Simulation summary

## Rh4Pt2Sn2B (I4/mmm)
r²SCAN results
plasma frequency: 2.58 eV
rms Fermi velocity: 2.48 ×10⁵ m/s
resistivity times mean free path: 19.8 ×10⁻¹⁶ Ω m²
lowest plasma frequency: 2.32 eV
highest plasma frequency: 2.69 eV
resistivity times mean free path along best axis: 18.7 ×10⁻¹⁶ Ω m²

## SrMgCr(PO₄)₂ (#2)
r²SCAN+U results
elastic constant (C45): 1.4 GPa
elastic constant (C46): -0.3 GPa
elastic constant (C56): 4.4 GPa

## Ti₂Pd₃Cu (#99)
r²SCAN results
volume: 15 Å³/atom

## La₂RuRh₃ (#194)
r²SCAN results
states at the Fermi level per eV per atom of its element (La 5d): 0.25
states at the Fermi level per eV per atom of its element (La 4f): 0.045
states at the Fermi level per eV per atom of its element (Ru 4d): 0.85
states at the Fermi level per eV per atom of its element (Rh 4d): 0.37

## CrRu₃ (#194)
r²SCAN results
computed band gap: 0.0 eV

## PbAl2I2Br6 (C2/m)
r²SCAN+rVV10 results
bulk modulus: 10 GPa

## YFeSi (#189)
r²SCAN results
magnetic moment: 0.0 μB/atom

## MgZn₂Ga₇ (#65)
r²SCAN results
mean Bader basin volume (Mg): 6.0 Å³
mean Bader basin volume (Zn): 17.6 Å³
mean Bader basin volume (Ga): 21.0 Å³

## VPS₄ (#12)
r²SCAN+rVV10 results
electron mass within layers: 0.30 m_e
electron density of states mass: 1.2 m_e
effective density of conduction states at 300 K: 3.1e+19 per cm³
distance to the next conduction band of its spin: 0.47 eV
hole mass: 0.21 m_e
hole mass within layers: 0.14 m_e

## V₃Mn₄Fe (#123)
r²SCAN results
field gradient Vzz (Fe): -0.19 ×10²¹ V/m²
field gradient's asymmetry (Fe): 0.00

## ErCoO3 (Pnma)
r²SCAN+U results
volume: 10 Å³/atom
measured: volume = 10.20 Å³/atom (diffraction)

## La₂YAl (#99)
r²SCAN results
states at the Fermi level per eV per atom of its element (La 5d): 0.70
states at the Fermi level per eV per atom of its element (La 4f): 0.092
states at the Fermi level per eV per atom of its element (Y 4d): 0.58
states at the Fermi level per eV per atom of its element (Al 3p): 0.41

## NaHgAlCl₆ (#5)
r²SCAN+rVV10 shifted to the HSE06 gap results
refractive index at 589 nm (along b): 1.63
refractive index at 589 nm (at 25° from c): 1.63
refractive index at 589 nm (at 35° from a): 1.80

## Y₂NiCu (#38)
r²SCAN results
mean Bader basin volume (Y): 17.3 Å³
mean Bader basin volume (Ni): 24.6 Å³
mean Bader basin volume (Cu): 23.8 Å³

## K₃Tm₃US₈ (#166)
r²SCAN+rVV10 shifted to the HSE06 gap results
refractive index at long wavelengths: 2.06
electronic permittivity: 4.24
refractive index at 589 nm: 2.13
birefringence at long wavelengths: 0.138
birefringence at 589 nm: 0.173
Abbe number: 19

## beta-trizinc diphosphate
r²SCAN results
energy above hull: 9 meV/atom
cohesive energy: 4.73 eV/atom
density: 4.23 g/cm³
measured: Zn3(PO4)2 (monoclinic): density = 4 g/cm³ (288 K)

## Rb₅Np₂Cl₁₂ (#2)
r²SCAN+U results
formation energy: -2.2 eV/atom

## BaIr2B2 (Fddd)
r²SCAN results
absorption of a small sphere in water (400 to 700 nm): 11 μm²/μm³
absorption of a small sphere in water (700 to 1350 nm): 6.2 μm²/μm³

## CaScGe (P4/nmm)
r²SCAN results
site moments (Ca): 0.08 μB
site moments (Sc): 0.47 μB
site moments (Ge): -0.04 μB

## La₃Sn₄Bi (#140)
r²SCAN results
formation energy: -0.8 eV/atom

## TlSn₂(PO₄)₃ (#167)
r²SCAN results
hole mass (in the ab plane): 4.3 m_e
hole mass (along c): 10 m_e

## Hf₆PdSn₂ (#189)
r²SCAN results
states at the Fermi level: 0.61 per eV per atom

## C18H10Cl6N4 (C2/c)
r²SCAN+rVV10 results
electrons per atom (filled shells, Cl 3p): 5.1
band centre from the valence band top (filled shells, Cl 3p): -3.45 eV

## SrPuO₄ (#12)
r²SCAN results
energy above hull: 68 meV/atom
cohesive energy: 5.68 eV/atom
density: 8.04 g/cm³
formation energy with spin-orbit coupling: -3.021 eV/atom
measured: SrPuO4 (rhombohedral, R-3m): density = 7.72 g/cm³

## Mg₂RhZn (#63)
r²SCAN results
states at the Fermi level: 0.33 per eV per atom

## Ni₁₄IrPt (#38)
r²SCAN results
states at Fermi level with spin-orbit coupling: 1.07 per eV per atom
cohesive energy with spin-orbit coupling: 4.70 eV/atom

## RhGa2 (Pnma)
r²SCAN results
colour CIELAB (L*): 75
colour CIELAB (a*): 1
colour CIELAB (b*): -2
colour CIELAB (C*): 2

## lanthanum oxyselenide (La₂O₂Se) (#194)
r²SCAN shifted to the HSE06 gap results
onset of direct absorption at 1 per μm: 3.61 eV
computed onset above band gap: 0.41 eV
onset of direct absorption at 10 per μm: 4.25 eV
direct absorption at 589 nm: 0.00 per μm
efficiency of an ideal solar cell 0.5 μm thick by direct absorption: 0.9 %

## SrMg₂Ge₂ (#139)
r²SCAN results
unscreened plasma energy of free electrons: 2.80 eV
lowest plasmon: 12.97 eV
sunlight absorbed by an opaque piece: 54 %
daylight through a 10 nm film: 25 %
width of hyperbolic range: 0.00 eV
mean interband ε2 from 800 to 2500 nm: 9.3

## K₂MnCr₂Se₆ (#12)
HSE06 results
computed band gap: 0.5 eV

## PdAgAu₂ (#225)
r²SCAN results
interband ε2 (3 eV): 8.9
interband ε2 (5 eV): 4.6

## La₆IrS₅ (#12)
r²SCAN+rVV10 results
absorption of a small sphere in water (400 to 700 nm): 18 μm²/μm³
absorption of a small sphere in water (700 to 1350 nm): 14 μm²/μm³